First-principles data

| Compound | Symmetry | Case | Method | Remark | Result | observed |
|---|---|---|---|---|---|---|
| MoSi2-type Hf₂Cu | I4/mmm | - | MS2 | - | enthalpy of formation -0.2 eV/atom | - |
| sanmartinite (zinc tungsten oxide) | - | - | HSE06, corrected for spin-orbit coupling | - | calculated band gap 4.5 eV | - |
| thiospinel manganese thiochromite | - | - | r2SCAN | - | lattice parameter a 10.110 Å | a = 10.07 Å (spinel) |
| diphosphorus pentaselenide (P₂Se₅) | P2₁/c | - | PBEsol | - | enthalpy of formation 0.0 eV/atom | - |
| Sc₅Sn₃ | P6₃/mcm | - | PET-OMat (a learned potential that was trained on PBE), at its own relaxed structure and not DFT's | - | V/N 24 Å³ per atom | volume 22.85 Å³/atom (diffraction) |
| H3PO4 | P21/c | - | r2SCAN | - | crystal cohesive energy 4.31 eV/atom | cohesive energy 3243.3 kJ/mol (enthalpy of atomisation at 298.15 K) |
| tetragonal lanthanum oxide chloride | P4/nmm | with r2SCAN cell and atomic positions | LAK | - | calculated direct band gap 4.77 eV | - |
| cadmium telluromolybdate (CdMoTeO₆) | P-42₁m | - | LAK | - | lattice parameter a 5.324 Å; unit-cell parameter c 9.220 Å | a = 5.284 Å (tetragonal) |
| rock-salt ytterbium(II) selenide | Fm-3m | - | r2SCAN0 | - | lattice parameter a 5.941 Å | a = 5.932 Å (NaCl type, 298 K) |
| RhGa₃ | P4₂/mnm | - | PBEsol | - | V/N 17 Å³ per atom | RhGa3 (Cmc21): volume 15.56 Å³/atom (diffraction) |
| potassium tantalum oxide (KTaO₃) | Pm-3m | - | optB86b-vdW | - | V/N 13 Å³ per atom | volume 12.69 Å³/atom (298 K, diffraction) |
| magnesite (magnesium carbonate) | R-3c | - | r2SCAN | - | elastic constant C33 160 GPa; elastic constant C44 59.2 GPa; elastic constant C66 96.0 GPa | C33 156 GPa (magnesite, 298 K), C44 58.4 GPa (Brillouin scattering), C66 93 GPa (Brillouin scattering) |
| garnet-type Co₃Al₂Si₃O₁₂ | - | - | r2SCAN+D3 | D3 may have made this false | V/N 9 Å³ per atom | volume 9.41 Å³/atom (diffraction) |
| chalcopyrite cadmium tin diphosphide | I-42d | - | PBE0 | - | calculated direct band gap 1.78 eV | band gap 1.17 eV |
| CsTa₃O₆(SeO₃)₂ | P-3m1 | - | vdW-DF2 | - | V/N 17 Å³ per atom | volume 15.47 Å³/atom (293 K, diffraction) |
| willemite (zinc orthosilicate) | - | - | PBEsol | - | lattice parameter a 13.966 Å; unit-cell parameter c 9.285 Å | a = 13.94, c = 9.309 Å (willemite (phenacite type), 298 K, X-ray diffraction) |